First-principles data

* chalcopyrite CuTlSe2, -2.25% biaxial strain in the (110) plane: LDA average volume per atom 23.7 A^3/atom [experiment: unstrained CuTlSe2 (I-42d): volume = 24.81 Å³/atom (diffraction)]
* TaSi2 in I4/mmm, on the lattice of ZrSi2: PET-OMAD-S (machine-learned potential) (remark: without LO-TO splitting) highest-frequency Γ mode without LO–TO splitting 260 cm-1
* monoclinic In2GaAlO6 in #8, +2.4% uniaxial strain along [100]: PBE lattice parameter along the a axis 12.62 Å, lattice constant b 3.153 Å, unit-cell edge length c 6.386 Å, ρ_calc 5.755 g/cm³, average nearest-neighbour interatomic distance 1.960 Å, smallest first-neighbour distance of indium 2.030 Å
* TaZrN in P4/nmm: r²SCAN DOS within ~0.2 eV of E_F 0.571 states/eV per atom
* anatase-type ZrO2 in #141, +3% uniaxial strain along [001]: GW (G0W0@PBEsol) calculated energy band gap 5.91 eV [experiment: unstrained ZrO2 (phase not stated): band gap = 5.8 eV (indirect)]
* monoclinic Li4NbCu3O8 in #12: PBEsol lattice parameter along the a axis 10.74 Å, lattice constant b 5.688 Å, unit-cell edge length c 5.709 Å, ρ_calc 4.839 g/cm³, average nearest-neighbour interatomic distance 1.980 Å, conventional unit-cell parameter β 120.2 °
* rock-salt ZrN in Fm-3m: PET-OMAD-S (machine-learned potential) shear modulus (VRH average) 134.4 GPa, polycrystalline Young's modulus (Hill) 339.7 GPa, stiffness matrix element C11 529.5 GPa, stiffness matrix element C12 94.55 GPa, stiffness matrix element C44 96.40 GPa, ν_H 0.264 [experiment: shear modulus = 153 GPa (rock salt, average shear modulus), Young's modulus = 500 GPa (cubic), C11 = 471 GPa (rock salt), C12 = 88 GPa (295 K, neutron scattering), C44 = 138 GPa (rock salt), Poisson's ratio = 0.22 (sound velocity)]
* cubic BaSrFeBiO6 in #216, at 8 GPa: revTPSS (remark: not the ground state) net spin moment 0.29 μB per atom
* antifluorite K2Se, +3% biaxial strain in the (001) plane: r²SCAN strain-induced change in total energy 6.672 meV atom⁻¹, average in-plane stress (σ_xx + σ_yy)/2 (tensile > 0) 0.957 GPa
* Ti2PbC in P63/mmc, -1.5% biaxial strain in the (0001) plane: PET-OMAD-S (machine-learned potential) strain-induced change in total energy 6.225 meV atom⁻¹, average in-plane stress (σ_xx + σ_yy)/2 (tensile > 0) -4.341 GPa
* orthorhombic V2Ti2CN3 in #25: rSCAN DOS within ~0.2 eV of E_F 0.534 states/eV per atom
* Mo2SSe3, 2D slab, +2% uniaxial strain along a shortest lattice vector: PBE lattice parameter along the a axis 3.349 Å, lattice constant b 5.655 Å, average nearest-neighbour interatomic distance 2.474 Å, thickness between the outermost atoms 3.375 Å, smallest first-neighbour distance of sulfur 2.405 Å, maximum first-shell S–neighbour separation r_max 2.430 Å
* hexagonal In2SeS in #187, -0.5% uniaxial strain along [11-20]: PBE+D3(BJ) (remark: doubtful: the differences between the cells may be largely numerical noise or rounding) electron effective mass m* 0.10 m₀
* tetragonal AgO in #131, +1.6% biaxial strain in the (001) plane: PBE min. optical phonon freq. at Γ (imag. as negative) 113.5 cm-1
* cubic GeSi7 in #215, -3.6% biaxial strain in the (001) plane: HSE06 calculated minimum direct energy gap 0.786 eV
* orthorhombic Hf4CN3 in #65: PET-MAD-S 1.6 (machine-learned potential) ΔH_f -1.77 eV per atom
* orthorhombic DyLaNi2C4 in #38, -1.2% biaxial strain in the (001) plane: SevenNet-l3i5 (machine-learned potential) strain-induced change in total energy 2.494 meV atom⁻¹, average in-plane stress (σ_xx + σ_yy)/2 (tensile > 0) -2.574 GPa
* tetragonal CaMgCl4 in #123: PET-MAD-S 1.6 (machine-learned potential) ΔH_f -2.25 eV per atom
* tetragonal CuSe in #129: TPSS DOS within ~0.2 eV of E_F 0.684 states/eV per atom, average band velocity magnitude at E_F 4.669 10⁵ m/s
* monoclinic Al8Se5S3 in #6, +2.4% biaxial strain in the (001) plane: PBE+D3(BJ) electron effective mass m* 0.47 m₀
* rhombohedral Li2Cl3 in #167: LDA calculated energy band gap 0.00 eV
* rhombohedral BaYbPBr in #160, -1.2% uniaxial strain along [0001]: PET-OMat-S (machine-learned potential) (remark: doubtful: it relaxed to a cell whose proportions differ from the given one's by over 8%) average volume per atom 29.2 A^3/atom
* monoclinic HfZrNb2O8 in #6, on the lattice of HfZrTi2O8: PBEsol DOS within ~0.4 eV of E_F 0.436 states/eV per atom
* Sr2ZrTiO6 in P4mm: PBE0 calculated energy band gap 4.85 eV
* rhombohedral LiAg7O4 in #166: mBJ electron effective mass m* 0.83 m₀
* tetragonal Cu2InGaS4 in #82: PBEsol+D3(BJ)+SOC (remark: doubtful: the gap is so narrow that the bands may be inverted) electron effective mass m* 0.06 m₀
* cubic Li2NaAs in #225: PW91 min. optical phonon freq. at Γ (imag. as negative) 145.9 cm-1
* cubic AgAu2Ga in #216: PBEsol ΔH_f -0.05 eV per atom
* cubic Au4PbBi in #216, -0.8% biaxial strain in the (001) plane: MACE-MPA-0 (machine-learned potential) average volume per atom 22.4 A^3/atom
* GeBrI in P3m1, on the lattice of SnBrI: rev-vdW-DF2 average nearest-neighbour interatomic distance 2.975 Å, average nearest-neighbor distance at the 6-coordinate Ge site 2.998 Å
* trigonal TiSn2S3Se3 in #156: PET-OMat-S+D3(BJ) (machine-learned potential) min. optical phonon freq. at Γ (imag. as negative) 22.34 cm-1
* monoclinic Sc3AlN4 in #6: HSE06 calculated minimum direct energy gap 2.834 eV